Simulation summary

InCd3 (Pm-3m) (on the lattice of NbCd3) was studied in r2SCAN meta-GGA, where its DOS within ~0.2 eV of EF equals 0.277 states/eV per atom, its average vF equals 15.72 10⁵ m/s, its Hill shear modulus equals 15.51 GPa, its Young's modulus (Voigt–Reuss–Hill average) equals 44.47 GPa, its elastic stiffness coefficient c11 equals 166.2 GPa and its elastic stiffness coefficient c12 equals 83.96 GPa.
Within DFT (PBE), O2Ta (Pbca, No. 61) is found to have an atomic volume of 11 Å³ per atom. Measurements on O2Ta (I41/a) find a volume of 11.31 Å³/atom (diffraction).
Within DFT-LDA, GeC (P63/mmc) is found to have an atomic volume of 16 Å³ per atom.
LiNaO6Ta2 (R3, No. 146) was studied in DFT (PBE), where its static dielectric constant ε0 equals 50.
Within PET-MAD-S 1.6 (machine-learned potential), HfTiNbN3 (Imm2) is found to have an E_f of -1.7 eV atom⁻¹.
Within DFT (PBEsol), S2SeTi3 (P-6m2, No. 187) (remark: doubtful) is found to have a DOS within ~0.2 eV of EF of 0.206 states/eV per atom.
Within DFT (PBEsol), a sheet of TaS2 (+2% biaxial strain in its plane) is found to have a workfunction of 6.0 eV.
Zn6S3SeTe2 (P3m1) was studied in Stillinger-Weber (force field), where its frequency of the lowest Γ-point optical mode (negative values denote imaginary frequencies) equals 37.22 cm^-1.
AlInO3 (R32, No. 155) ((11-20) plane strained biaxially by -2.25%) was studied in DFT (PBE), where its a equals 5.177 Å, its c lattice constant equals 13.45 Å, its ρ equals 5.937 g/cm³, its average nearest-neighbor distance ⟨dNN⟩ equals 1.960 Å, its shortest Al–neighbor distance in the first coordination shell equals 1.895 Å and its longest Al bond length in the first coordination shell equals 1.988 Å.
δ-NTi (ε_[001] = +2%, uniaxial) was studied in DFT (PBE), where its frequency of the lowest Γ-point optical mode (negative values denote imaginary frequencies) equals 448.0 cm^-1.
Ag7LiO4 (C2/m, No. 12) was studied in DFT (PBEsol) (remark: doubtful), where its cell length b equals 6.795 Å.
A freestanding sheet of Pt2STe (+1% uniaxial strain along the shortest lattice vector, other dimensions fixed) was studied in r2SCAN meta-GGA (remark: doubtful), where its workfunction equals 4.7 eV.
TaNbO4 (P21/c) (-0.5% biaxial strain in the (010) plane) was studied in r2SCAN meta-GGA, where its a equals 5.701 Å, its cell length b equals 4.983 Å, its c lattice constant equals 5.699 Å, its ρ equals 7.970 g/cm³, its average nearest-neighbor distance ⟨dNN⟩ equals 2.001 Å and its shortest O–neighbor distance in the first coordination shell equals 1.999 Å.
Within DFT-LDA, AlGa3O6 (R3) (+1.5% biaxial strain in the (0001) plane) is found to have an atomic volume of 9 Å³ per atom.
Within DFT (PBE), B2FePr2 (Pnma, No. 62) is found to have an a of 6.493 Å, a cell length b of 5.424 Å and a c lattice constant of 10.76 Å.
Co6MnPt (P4/mmm, No. 123) (ε_[110] = -1%, uniaxial) was studied in DFT (PBEsol) (remark: doubtful), where its a equals 3.511 Å, its c lattice constant equals 7.091 Å, its ρ equals 11.47 g/cm³, its average nearest-neighbor distance ⟨dNN⟩ equals 2.450 Å, its shortest Mn–neighbor distance in the first coordination shell equals 2.443 Å and its longest Mn bond length in the first coordination shell equals 2.494 Å.
Within GFN1-xTB (tight binding), AlGa3N4 (P3m1, No. 156) is found to have a Hill shear modulus of 51.66 GPa, a Young's modulus (Voigt–Reuss–Hill average) of 131.7 GPa, an elastic stiffness coefficient c11 of 173.9 GPa, an elastic stiffness coefficient c12 of 65.28 GPa, an elastic stiffness coefficient c13 of 50.74 GPa and an elastic stiffness coefficient c33 of 196.6 GPa.
Al4N3P (P3m1, No. 156) was studied in r²SCAN+D3(BJ), where its a equals 3.115 Å and its average nearest-neighbor distance ⟨dNN⟩ equals 1.975 Å.
Within DFT (PBEsol), a freestanding sheet of MnNiSSe is found to have a DOS within ~0.2 eV of EF of 0.500 states/eV per atom.
Within DFT (PBE), AgCl8CuSc2 (P-4, No. 81) ((110) plane strained biaxially by +4.5%) (remark: doubtful) is found to have a harmonic average of the effective mass of holes over crystal directions of 7.888 m0.
Al2BaHfO6 (P4/mmm, No. 123) (at 5 GPa) was studied in PET-MAD-S 1.6 (machine-learned potential) (remark: without LO-TO splitting), where its highest phonon wavenumber at q = 0 (without LO–TO splitting) equals 902 cm^-1.
Nb2O5 (Cmmm) was studied in HSE03, where its calculated electronic band gap equals 2.6 eV. When Nb2O5 (amorphous) is measured, the band gap is 3.4 eV.
Hf4N5Zr (I4/mmm, No. 139) ((001) plane strained biaxially by +1%) was studied in PET-MAD-S 1.6 (machine-learned potential), where its atomic volume equals 12 Å³ per atom.
Within PET-OMAD-S+D3(BJ) (machine-learned potential), In2PAs (P-4m2) is found to have an atomic volume of 26 Å³ per atom.